Within GGA-PBE, Sr2RuNbO6 (P4/mmm) (+1.6% biaxial strain in the (110) plane) is found to have a lattice parameter a of 4.040 angstrom, a c of 8.101 angstrom, a ρ of 5.845 g cm⁻³, a mean distance to the closest neighbouring atom of 2.149 angstrom, a d_min(Nb–first shell) of 1.980 angstrom and a first-shell Nb bond distance (max.) of 2.020 angstrom. Cu2CdSnO4 (P-31m) was studied in MACE-MPA-0 (machine-learned potential), where its polycrystalline shear modulus in the Voigt-Reuss-Hill approximation equals 29.81 GPa, its Young's modulus (Voigt–Reuss–Hill average) equals 81.68 GPa, its ω_max(Γ) of the simulation cell equals 650.0 1/cm and its total energy with respect to the P-3m1-ordered phase equals -180.4 meV atom⁻¹. Within MACE-MPA-0 (machine-learned potential), Sc2OSeTe (P1, no. 1) is found to have an average volume per atom of 20.1 Å³ per atom. Within GGA-PBE, alpha-Ga2O3 (R-3c) is found to have a C33 of 323.5 GPa and a C44 of 70.91 GPa. LuYAl2O6 (P4/mmm) was studied in MACE-MPA-0 (machine-learned potential) (remark: without LO-TO splitting), where its ω_max(Γ) equals 807 1/cm. Within WC, CaLuAl4Ge4 (P2/m) (on the lattice of SrLuAl4Ge4) is found to have a density of states within about 0.2 eV of the Fermi energy of 0.217 states/eV per atom. CoSe (P63mc) (at 3 GPa) was studied in GGA-PBEsol, where its density of states within about 0.2 eV of the Fermi energy equals 0.806 states/eV per atom, its mean Fermi velocity ⟨vF⟩ equals 3.526 10⁵ m/s and its enthalpy relative to the P63/mmc phase equals 201.8 meV atom⁻¹. Sc2Ga2Al3N7 (Cm) (-2.4% biaxial strain in the (001) plane) was studied in GGA-PBEsol, where its strain energy equals 17.66 meV atom⁻¹ and its average in-plane stress (tensile positive) equals -12.77 GPa. When SiO2 (rutile (stishovite), P42/mnm) is measured, the highest zone-centre phonon is 967 cm⁻¹ (Raman scattering). SiO2 (C2/c) was studied in GGA-PBEsol (remark: without LO-TO splitting), where its ω_max(Γ) equals 1238 1/cm. Be2MnCo (Fm-3m, no. 225) was studied in LDA, where its density of states within about 0.2 eV of the Fermi energy equals 0.409 states/eV per atom, its mean Fermi velocity ⟨vF⟩ equals 4.516 10⁵ m/s, its DOS spin polarization near EF equals -25.64 % and its maximum spin magnetic moment on a single atom equals 2.334 μB. PbGe7 (P3m1) was studied in GFN1-xTB (tight binding), where its average volume per atom equals 26.2 Å³ per atom. Within HSE06@PBE, BeZnSe2 (P3m1, no. 156) (under +3% shear between [1-100] and [0001]) is found to have a calculated energy band gap of 3.33 eV. As measured, Re3B (Cmcm) has a volume of 12.21 Å³/atom (diffraction). Re3B (Cmcm) was studied in CHGNet 0.3.0 (machine-learned potential), where its average volume per atom equals 12.6 Å³ per atom. AlGaSe3 (C2/m) was studied in GGA-PBE, where its ΔEf equals -0.58 eV atom⁻¹. Within GGA-PBEsol, CoAuAg2 (Pmm2, no. 25) (spin-paired calculation) is found to have an average volume per atom of 15.1 Å³ per atom. TaNbO5 (Pm, no. 6) (uniaxial strain ∥ [100]: +1%) was studied in PET-MAD-S 1.6 (machine-learned potential), where its strain energy equals 0.752 meV atom⁻¹ and its uniaxial tensile stress (negative in compression) equals 1.722 GPa.